1. ordered Zr$_{0.5}$Ti$_{0.5}$O$_{2}$ (Pnc2, #30): PBE formation enthalpy -3.20 eV per atom; vs expt.: ZrTiO4 (alloy, Pbcn): formation enthalpy -2024 kJ/mol (298.15 K, oxide-melt solution calorimetry)
2. Zn$_{2}$Nb (Fd$\bar{3}$m, #227): optB88-vdW (remark: doubtful: it includes the strain energy of another functional's geometry) formation enthalpy -0.12 eV per atom
3. GaSb$_{11}$ (Cm, #8): r2SCAN (remark: doubtful: it includes the strain energy of another functional's geometry) formation enthalpy 0.05 eV per atom
4. L12 Cu$_{3}$Au (Pm$\bar{3}$m, #221): PBE formation enthalpy -0.04 eV per atom; vs expt.: formation enthalpy -29 kJ/mol, or -0.074 eV/atom (320 K)